We ran PBEsol on rhombohedral AlF<sub>3</sub> and found that its volume is 11.0 Å³ per atom. In the lab, it shows a volume of 10.90 Å³/atom (diffraction). We ran LDA on Al<sub>2</sub>Ti (P6/mmm, No. 191) and found that its calculated band gap is 0.00 eV.